Simulation summary

tetragonal intermetallic HfNbAg (space group P4/nmm, #129) was studied in r²SCAN, where its resistivity times mean free path, ρλ (along c) equals 18.77 10⁻¹⁶ Ω m².
NaAuF2 (space group P63/mmc) was studied in vdW-DF, where its volume equals 14.8 Å³ per atom.
hexagonal BaIr3B2 (barium iridium boride) (space group P6/mmm, #191) was studied in LDA (VWN), where its density of states within about 0.2 eV of the Fermi level equals 0.203 states/eV per atom.
Within Tersoff (force field), orthorhombic silicon carbide (space group I2_12_12_1, #24) (-0.5% biaxial strain parallel to (001)) (remark: doubtful: it relaxed to a cell whose proportions differ from the given one's by over 8%) is found to have an energy relative to the unstrained cell of 0.620 meV/atom and a mean in-plane stress, positive in tension of -1.783 GPa.
Within r²SCAN, monoclinic CsScS2 (cesium scandium sulfide) (space group C2/c, #15) is found to have a mean electronic relative permittivity of 3.362 and a long-wavelength refractive index (mean over directions) of 1.833.
rhombohedral Ba2AuAs (barium gold arsenide) (space group R-3m, #166) was studied in HSE06, where its theoretical smallest direct gap equals 1.111 eV.
Within r²SCAN, trigonal Ti3TaGa2C2 (titanium tantalum gallium carbide) (space group P3m1, #156) is found to have a volume of 13.7 Å³ per atom.
tetragonal Mg2CdZnO4 (magnesium cadmium zinc oxide) (space group I-42m, #121) (+2.4% biaxial strain parallel to (001)) was studied in PBE0-1/3, where its theoretical smallest direct gap equals 4.451 eV.
Sc2MnRu2Sn (space group P-3m1) was studied in PBEsol, where its density of states within about 0.2 eV of the Fermi level equals 0.514 states/eV per atom, its spin polarisation near the Fermi level equals -44.11 %, its shear modulus (Hill average) equals 71.73 GPa, its Young's modulus (Hill average) equals 185.1 GPa, its elastic constant C11 equals 250.3 GPa and its elastic constant C12 equals 101.7 GPa.
cubic Cu7Te (copper telluride) (space group Fm-3m, #225) was studied in HSE06, where its theoretical band gap equals 0.00 eV.
tetragonal intermetallic ZnSnBi2 (space group I-42d, #122) (uniaxial strain ε = -0.75% along [001]) was studied in PBEsol, where its volume equals 34.1 Å³ per atom.
Within MS1, La2Ni8SiGe (space group Immm) is found to have a density of states within about 0.4 eV of the Fermi level of 0.612 states/eV per atom.
Within N12, orthorhombic ScGa2AlN4 (scandium gallium aluminum nitride) (space group Pmm2, #25) (uniaxial strain ε = +3% along [100]) is found to have a volume of 11.7 Å³ per atom.
monoclinic Ba2CuAgCd2S5 (space group Cm, #8) (+2.25% (001) biaxial strain, out-of-plane dimension fixed) was studied in r²SCANh+SOC, where its theoretical band gap equals 1.85 eV.
cubic intermetallic VCo2Al (space group Fm-3m, #225) was studied in r²SCAN, where its density of states within about 0.4 eV of the Fermi level equals 0.364 states/eV per atom, its spin polarisation near the Fermi level equals 88.76 %, its highest zone-centre vibration of the computed cell equals 382.2 cm⁻¹ and its largest spin moment on one atom equals 1.115 μB. Measurements on it find an ordered moment of 0.92 μB (for Co).
rock-salt TiC (space group Fm-3m) (-0.75% uniaxial strain along [001]) was studied in AM05, where its volume equals 9.8 Å³ per atom. In experiments on unstrained TiC (Fm-3m), the volume is 10.13 Å³/atom (diffraction).
trigonal GaB2P2Sb (space group P3m1, #156) was studied in sX-LDA, where its theoretical smallest direct gap equals 0.771 eV.
tetragonal ordered Mg0.2Zn0.8O (space group I4/mmm, #139) (-0.75% biaxial strain parallel to (100)) was studied in GW (G₀W₀@r²SCAN), where its theoretical smallest direct gap equals 4.283 eV. Experiment gives Mg0.2Zn0.8O (alloy, Fm-3m) a smallest direct gap of 4.73 eV (film, abstract says band gap).
Within PBEsol, CuPt-type In0.5Al0.5P (-1% biaxial strain parallel to (0001)) is found to have a lowest optical phonon at the zone centre (negative if imaginary) of 74.50 cm⁻¹, a mean lattice thermal conductivity at 300 K of 36.00 W/(m K), a lattice thermal conductivity across the c axis at 300 K of 39.97 W/(m K), a lattice thermal conductivity along the c axis at 300 K of 28.06 W/(m K) and a mean lattice thermal conductivity at 300 K with a single isotope of each element of 36.13 W/(m K).
Within r²SCAN, rhombohedral ordered Mg0.75Zn0.25Te (space group R-3m, #166) is found to have a formation energy of -0.78 eV per atom.
Within PBEsol, CaZn2As2 (space group P-3m1) (-1% biaxial strain in the (0001) plane) is found to have a theoretical smallest direct gap of 0.582 eV.
CuAu-type In0.5Ga0.5As (uniaxial strain ε = +3% along [001]) was studied in PBEsol, where its volume equals 25.6 Å³ per atom.
tetragonal intermetallic SrZrPd2 (space group P4/mmm, #123) was studied in v2-sregTM, where its density of states within about 0.2 eV of the Fermi level equals 0.632 states/eV per atom and its mean Fermi velocity equals 4.127 10⁵ m/s.
monoclinic CsLiSnS2 (cesium lithium tin sulfide) (space group C2/m, #12) was studied in r²SCAN, where its volume equals 29.0 Å³ per atom.
Within HSE06, monoclinic Mg6SSe2Te3 (space group Pm, #6) (-2.4% biaxial strain parallel to (100)) is found to have a theoretical smallest direct gap of 2.775 eV.
Within HSE03, tetragonal intermetallic Ti3PtZn2 (space group P4mm, #99) is found to have a theoretical band gap of 0.00 eV.
orthorhombic intermetallic Ca2CuNiIn4 (space group Amm2, #38) was studied in MACE-MPA-0 (machine-learned potential), where its volume equals 22.2 Å³ per atom.
monoclinic tungsten diarsenide (space group C2/m, #12) (uniaxial strain ε = +3% along [010]) was studied in HSE06, where its density of states within about 0.2 eV of the Fermi level equals 0.266 states/eV per atom, its energy relative to the unstrained cell equals 9.280 meV/atom and its uniaxial stress, positive in tension equals 5.631 GPa.
Within r²SCAN, monoclinic In2ScAsS3 (space group Cm, #8) is found to have a static dielectric constant of 10.0.
AuSnSb2 (space group Cmmm) was studied in AM05 (remark: without LO-TO splitting), where its highest zone-center phonon equals 141 cm⁻¹.
Within PBEsol, AgScGeO4 (space group I-4) is found to have a lowest optical phonon at the zone centre (negative if imaginary) of 57.95 cm⁻¹, a mean electronic relative permittivity of 3.579, a long-wavelength refractive index (mean over directions) of 1.892 and a birefringence (extraordinary less ordinary index) of -0.035.
Within PBEsol, Pb2SSe (space group R-3m) is found to have a lattice constant a of 4.244 Å, a lattice constant c of 20.79 Å, a density of 8.071 g/cm³ and a mean distance to the nearest neighbour of 2.982 Å.